CMn6N2 (space group P-31m, trigonal) (P = 15 GPa) was studied in PBEsol, where its unit-cell edge length a equals 4.634 Å, its cell parameter along the c axis equals 4.280 Å, its D_calc equals 7.714 g/cm³, its average nearest-neighbor distance ⟨d_NN⟩ equals 1.882 Å, its minimum first-shell coordination distance d_min of Mn equals 1.880 Å and its d_max from Mn to its first coordination shell equals 1.893 Å.
Gd4MnFe3Si4 (space group I-42m) was studied in PBEsol, where its unit-cell edge length a equals 5.666 Å, its cell parameter along the c axis equals 13.09 Å, its D_calc equals 7.614 g/cm³ and its average nearest-neighbor distance ⟨d_NN⟩ equals 2.501 Å.
beta-Ga2Se3 (space group Cc, monoclinic) (+2% [001] uniaxial strain) was studied in r²SCAN, where its unit-cell edge length a equals 6.744 Å, its cell parameter along the b axis equals 11.73 Å, its cell parameter along the c axis equals 6.824 Å, its D_calc equals 4.918 g/cm³, its average nearest-neighbor distance ⟨d_NN⟩ equals 2.389 Å and its minimum first-shell coordination distance d_min of Se equals 2.338 Å. In the lab, Ga2Se3 (Cc) shows a = 6.661, b = 11.652, c = 6.649 Å (X-ray powder diffraction, on the paper's own axes).
Within r2SCAN+D3(BJ), alpha-SnO (space group P4/nmm) is found to have a unit-cell edge length a of 3.795 Å, a cell parameter along the c axis of 4.786 Å, a D_calc of 6.489 g/cm³, an average nearest-neighbor distance ⟨d_NN⟩ of 2.217 Å, a minimum first-shell coordination distance d_min of O of 2.217 Å and a d_max from O to its first coordination shell of 2.217 Å. Experiment gives it a = 3.802, c = 4.836 Å (tetragonal) and a density of 6.446 g/cm³ (tetragonal).
Within r²SCAN, Ge2Ni7V (space group I4/mmm, tetragonal) (P = 2 GPa) is found to have a unit-cell edge length a of 3.551 Å, a cell parameter along the c axis of 19.25 Å, a D_calc of 8.307 g/cm³, an average nearest-neighbor distance ⟨d_NN⟩ of 2.379 Å, a minimum first-shell coordination distance d_min of Ni of 2.342 Å and a d_max from Ni to its first coordination shell of 2.511 Å.
CoCuO7P2 (space group C2, monoclinic) (P = 8 GPa) was studied in PBEsol, where its unit-cell edge length a equals 6.385 Å, its cell parameter along the b axis equals 8.061 Å, its cell parameter along the c axis equals 4.421 Å, its D_calc equals 4.452 g/cm³, its average nearest-neighbor distance ⟨d_NN⟩ equals 1.606 Å and its minimum first-shell coordination distance d_min of Co equals 1.933 Å.
Within r²SCAN, AlNb2Ru4Ti (space group R-3m, rhombohedral) ((0001) biaxial strain, ε = -2%) is found to have a unit-cell edge length a of 4.280 Å, a cell parameter along the c axis of 21.93 Å, a D_calc of 9.520 g/cm³, an average nearest-neighbor distance ⟨d_NN⟩ of 2.629 Å, a minimum first-shell coordination distance d_min of Al of 2.634 Å and a d_max from Al to its first coordination shell of 2.739 Å.
Within r²SCAN, Cs6BiSbTe6 (space group R3m) is found to have a unit-cell edge length a of 12.32 Å, a cell parameter along the c axis of 15.72 Å, a D_calc of 4.567 g/cm³ and an average nearest-neighbor distance ⟨d_NN⟩ of 3.257 Å.
Ag5PO4F2 (space group Amm2) (+3% uniaxial strain along [100]) was studied in HSE06, where its unit-cell edge length a equals 7.013 Å, its cell parameter along the b axis equals 9.048 Å, its cell parameter along the c axis equals 5.513 Å, its D_calc equals 6.383 g/cm³, its average nearest-neighbor distance ⟨d_NN⟩ equals 2.003 Å and its minimum first-shell coordination distance d_min of F equals 2.329 Å.
Within r²SCAN, Ge2Nb2SiTi3Zr (space group Amm2, orthorhombic) ((010) biaxial strain, ε = +1.2%) is found to have a unit-cell edge length a of 3.703 Å, a cell parameter along the b axis of 11.88 Å, a cell parameter along the c axis of 6.961 Å, a D_calc of 6.440 g/cm³, an average nearest-neighbor distance ⟨d_NN⟩ of 2.625 Å and a minimum first-shell coordination distance d_min of Ge of 2.602 Å.
Within PBEsol, ordered SnS0.2Te0.8 (space group Imm2, orthorhombic) (P = 6 GPa) is found to have a unit-cell edge length a of 4.234 Å, a cell parameter along the b axis of 29.87 Å, a cell parameter along the c axis of 4.246 Å, a D_calc of 7.025 g/cm³, an average nearest-neighbor distance ⟨d_NN⟩ of 2.908 Å and a minimum first-shell coordination distance d_min of S of 2.734 Å.
Y5Ge3 (space group P63/mcm) (at 1.5 GPa) was studied in r²SCAN, where its unit-cell edge length a equals 8.448 Å, its cell parameter along the c axis equals 6.381 Å, its D_calc equals 5.577 g/cm³, its average nearest-neighbor distance ⟨d_NN⟩ equals 2.940 Å, its minimum first-shell coordination distance d_min of Ge equals 2.903 Å and its d_max from Ge to its first coordination shell equals 3.666 Å. Measurements on Y5Ge3 (D8_8, P63/mcm) at ambient pressure find a = 8.49, c = 6.36 Å. Measurements on Y5Ge3 (hexagonal, P63/mcm) at ambient pressure find a density of 5.4 g/cm³.